First-principles data

GaYSb₂ (P3m1) was studied in DFT (LDA), where its volume equals 33.2 Å³ per atom.

rhombohedral SbI3 (R-3) was studied in PBE+D3(BJ), where its volume equals 40.4 Å³ per atom. In experiments on SbI3 (R-3), the volume is 42.20 Å³/atom (diffraction).

Al₂AsSb (P4̄m2) was studied in TPSS, where its volume equals 26.4 Å³ per atom.

LiCl (P6₃mc) was studied in DFT-PBE, where its volume equals 21.2 Å³ per atom. Experiment gives LiCl (Fm-3m) a volume of 17.00 Å³/atom (diffraction).